Crystal & Symmetry & Theory & Result & observed \\
\hline
trigonal YCuTe$_{2}$ & P3m1, No. 156 & DFT-HSE06 & calculated least direct gap 2.13 eV & - \\
wolframite-type MgMoO$_{4}$ & - & DFT-HSE06 & calculated least direct gap 3.95 eV & MgMoO4 (C2/m): band gap 4.97 eV (single crystal, optical absorption edge) \\
tetragonal LuCrO$_{4}$ & I4$_{1}$/amd, No. 141 & DFT-HSE06 & calculated least direct gap 2.26 eV; density 6.35 g/cm³; energy above competing phases 4 meV/atom & - \\
Mg2GeSiN4 & Pc & DFT-HSE06 & calculated least direct gap 5.11 eV; density 3.83 g/cm³; energy above competing phases 3 meV/atom & - \\
SrCaCu(PO4)2 & P-1 & r²SCAN+U & calculated least direct gap 2.58 eV & - \\
trigonal Al$_{2}$VSe$_{4}$ & P-3m1, No. 164 & DFT-HSE06 & calculated least direct gap 1.85 eV & - \\
triclinic SrV$_{4}$O$_{10}$ & P-1, No. 2 & r²SCAN+U & calculated least direct gap 1.24 eV & - \\
skutterudite Co$_{2}$Sn$_{3}$Se$_{3}$ & - & DFT-r2SCAN & calculated least direct gap 0.65 eV & - \\
monoclinic CdZn$_{2}$O$_{3}$ & Cc, No. 9 & r²SCANh & calculated least direct gap 1.39 eV; density 6.19 g/cm³; energy above competing phases 49 meV/atom & - \\
monoclinic ZrMoO$_{5}$ & C2/c, No. 15 & DFT-HSE06 & calculated least direct gap 3.61 eV; calculated band gap with spin-orbit coupling 3.57 eV & - \\
monoclinic Na3YCl6 & P21/c & DFT-HSE06 & calculated least direct gap 6.68 eV; calculated band gap with spin-orbit coupling 6.66 eV & - \\
monoclinic Al$_{2}$VO$_{5}$ & C2/c, No. 15 & r²SCAN+U & calculated least direct gap 1.70 eV & - \\
rhombohedral Na$_{3}$Ag$_{3}$Sb$_{2}$ & R-3m, No. 166 & DFT-HSE06 & calculated least direct gap 0.97 eV & - \\
CaMgF4 & C2/c & DFT-HSE06 & calculated least direct gap 9.33 eV & - \\
monoclinic Bi$_{4}$Mn$_{3}$ScO$_{12}$ & C2, No. 5 & DFT-HSE06 & calculated least direct gap 2.71 eV; density 8.02 g/cm³ & - \\
monoclinic Ca$_{3}$Al$_{2}$O$_{6}$ & C2/m, No. 12 & DFT-HSE06 & calculated least direct gap 5.36 eV & - \\